{"compound": "PtPd3Y4", "space_group": "P4/mmm", "method": "OFR2", "remark": "doubtful: it includes the strain energy of another functional's geometry", "heat of formation [eV atom⁻¹]": -0.95}
{"compound": "ZrHf3Se3Te5", "space_group": "P3m1", "system": "pressure: 2 GPa", "method": "vdW-DF-cx", "electronic DOS in a window of about ±0.4 eV centered on the Fermi energy [states/eV per atom]": 0.255}
{"compound": "Hg2Cd5Se7", "space_group": "R3m", "method": "DFT (PBEsol)", "mean atomic volume [Å3/atom]": 28.5}
{"compound": "Al2Ir", "space_group": "Fm-3m", "system": "uniaxial strain ∥ [111]: -2%", "method": "r2SCAN meta-GGA", "electronic DOS in a window of about ±0.2 eV centered on the Fermi energy [states/eV per atom]": 0.396, "average Fermi velocity [10⁵ m/s]": 8.910, "energy relative to the unstrained structure [meV per atom]": 3.117, "uniaxial stress σ (positive in tension) [GPa]": -2.968}
{"compound": "Zn4Sc3Si4", "space_group": "Immm", "method": "r2SCAN meta-GGA", "mean atomic volume [Å3/atom]": 16.3}
{"compound": "C7H5NS5", "space_group": "P-1", "system": "uniaxial strain ∥ [100]: -1%", "method": "HISS", "remark": "doubtful", "hole effective mass mh* harmonically averaged over directions [m_0]": 1.651}
{"compound": "C49 zirconium disilicide", "method": "TPSS", "mean atomic volume [Å3/atom]": 16.5, "lab value": "volume 16.71 Å³/atom (diffraction)"}
{"compound": "Mg3Pb3Se2Te4", "space_group": "Cm", "method": "SCAN+rVV10", "remark": "doubtful: it includes the strain energy of another functional's geometry", "heat of formation [eV atom⁻¹]": -0.63}
{"compound": "RhW", "space_group": "Pmma", "method": "r2SCAN meta-GGA", "computed energy band gap [eV]": 0.00, "lab value": "RhW (phase not stated): band gap 0 eV (a metal, no gap)"}
{"compound": "GaIn5P4Sb2", "space_group": "Cm", "method": "HSE06 hybrid DFT", "computed Eg^dir [eV]": 0.468}
{"compound": "Fe2NbZrP2", "space_group": "Pmn21", "system": "+1.5% [001]/[010] shear strain", "method": "MACE-MPA-0 (machine-learned potential)", "energy relative to the unstrained structure [meV per atom]": 1.221, "shear stress τ [GPa]": 1.947}
{"compound": "PdPtCo2", "space_group": "Pmmm", "method": "PBEsol+DMFT", "maximum long-time d-shell magnetic moment in the paramagnetic phase [μ_B]": 1.554, "largest instantaneous d-shell magnetic moment [μ_B]": 1.883, "mass enhancement factor": 4.251}